Simulation summary

GGA-PBEsol run on β-quartz silica, biaxially strained by +0.8% in the (0001) plane (remark: without LO-TO splitting) finished: maximum zone-center phonon frequency (no LO-TO splitting) = 1172 cm⁻¹ [observed: unstrained SiO2 (rutile (stishovite), P42/mnm): highest zone-centre phonon = 967 cm⁻¹ (Raman scattering)]
GGA-PBE run on TaWMo (Fmm2), -1.5% biaxial strain in the (001) plane finished: a-axis length = 3.163 angstrom, cell parameter along the b axis = 4.519 angstrom, unit cell dimension c = 13.74 angstrom, ρ = 15.58 g/cc, mean nearest-neighbor separation = 2.739 angstrom, shortest bond length from W to its first coordination sphere = 2.729 angstrom
WC run on PtSi₄Ti₂Zr (Pm) finished: near-Fermi-level density of states (DOS, window half-width ≈ 0.2 eV) = 0.577 states/eV per atom
revPBE run on TlBr (F-43m) finished: hole effective mass m_h* harmonically averaged over directions = 1.516 m0 [observed: TlBr (cubic, Pm-3m): hole mass = 0.7 m_e (polaron)]
GGA-PBEsol run on C₆Nb₂TaTi₃ (P6̄), same cell size and shape as V₃TaNb₂C₆ finished: near-Fermi-level density of states (DOS, window half-width ≈ 0.4 eV) = 0.671 states/eV per atom
GGA-PBEsol run on CdMoO₆Se, ultrathin sheet, biaxial strain ε_∥ = +3% finished: average electron effective mass = 4.99 m0
GGA-PBE run on wurtzite indium nitride (P6₃mc), biaxially strained by +1.2% in the (0001) plane finished: lowest optical phonon frequency at Γ (imaginary shown as negative) = 86.14 cm⁻¹
GGA-PBEsol run on AlN₃Ti₄ MAX phase, uniaxial [0001] strain of +3%, laterally clamped finished: calculated band gap = 0.00 eV [observed: unstrained AlN3Ti4 (P63/mmc): band gap = 0 eV (a metal, no gap)]
PET-OMat-S (machine-learned potential) run on HfN (P63mc) finished: average volume per atom = 14.8 Å³ per atom [observed: HfN (Fm-3m): volume = 11.53 Å³/atom (diffraction)]
GGA-PBE run on ordered KBr₀.₅I₀.₅ (P4/mmm) finished: elastic modulus C13 = 4.32 GPa, elastic modulus C33 = 26.93 GPa, elastic modulus C44 = 4.31 GPa
AM05 run on Fe3Co4Ni2Si3 (P-3m1) finished: spin polarization ratio near the Fermi energy = -52.62 %, largest local magnetic moment (spin contribution) = 2.735 μ_B
SevenNet-0 (machine-learned potential) run on F₆LiNa₅ (P3̄m1) finished: elastic modulus C44 = 29.52 GPa
GGA-PBE run on C₃HfTi₂ (C2/m), -2% uniaxial strain parallel to [100] finished: calculated band gap = 0.00 eV
GGA-PBEsol run on Ag₆InSn (P4/mmm) finished: near-Fermi-level density of states (DOS, window half-width ≈ 0.2 eV) = 0.305 states/eV per atom
GGA-PBE run on B2 CoAl (Pm-3m) finished: a-axis length = 2.851 angstrom, ρ = 6.156 g/cc, mean nearest-neighbor separation = 2.469 angstrom, shortest bond length from Co to its first coordination sphere = 2.469 angstrom, longest center-to-vertex distance in the Co coordination polyhedron = 2.469 angstrom [observed: a = 2.86 Å, density = 6.14 g/cm³ (B2, from lattice parameters)]
r²SCAN run on WN2 (Fd-3m) (remark: doubtful) finished: hole effective mass m_h* harmonically averaged over directions = 0.350 m0